The (31-2) facet of Ir3Ni8 [C2/m, #12] was studied in r2SCAN, where its work function equals 5.11 eV.

Within r²SCAN+rVV10, Ba4Sb2O [I4mm, #107] (temperature: 500) is found to have a lattice thermal conductivity in its best direction at 500 K by the Boltzmann equation in r2SCAN of 0.88 W/(m K), a mean lattice thermal conductivity with one isotope of each element at 500 K by the Boltzmann equation in r2SCAN of 0.81 W/(m K), a share of the heat-carrying phonons' scattering that is by four-phonon collisions at 500 K by the Boltzmann equation in r2SCAN of 12.4 %, a free path beyond which half of the heat is carried at 500 K by the Boltzmann equation in r2SCAN of 12.9 nm, a lattice thermal conductivity along a at 500 K by the Boltzmann equation in r2SCAN of 0.88 W/(m K) and a lattice thermal conductivity along b at 500 K by the Boltzmann equation in r2SCAN of 0.88 W/(m K).

CuRhZr [Cmcm, #63] was studied in PBEsol, where its volume equals 15.8 Å³/atom.

Within r²SCAN+DMFT at 600 K with no U on the anions, ScTi5N4 [C2/m] is found to have a weight of the conductivity under 0.5 eV by DMFT, as a share of the bands' of 97 %, a daylight transmittance of a 10 nm film by DMFT of 30.1 %, a solar absorptance of a metal's flat surface by DMFT of 46 %, an absorption coefficient at 633 nm by DMFT of 59.7 per μm, a reflectance at 633 nm by DMFT of 52 % and a paramagnet's gap in DMFT's optics of 0.0 eV.

Within r²SCAN+U, Fe3MnLi4O8 [C2/m, #12] is found to have an energy of formation of -1.97 eV/atom.

C15 TaV2 [Fd-3m] was studied in r2SCAN, where its shear modulus equals 31 GPa and its Young's modulus equals 89 GPa. Measurements on it find a shear modulus of 47.8 GPa (10 K, resonant ultrasound spectroscopy). Measurements on TaV2 (alloy, Im-3m) find a Young's modulus of 143.8 GPa (295 K, resonant ultrasound spectroscopy).

Within r²SCAN+U, WMoO4 [Cmmm] (remark: without LO-TO splitting) is found to have a top optical phonon of 772 cm-1.

Within DD-r²SCANH with spin-orbit coupling, ZnCaBaP2 [Cmc21, #36] is found to have a computed band gap of 1.36 eV.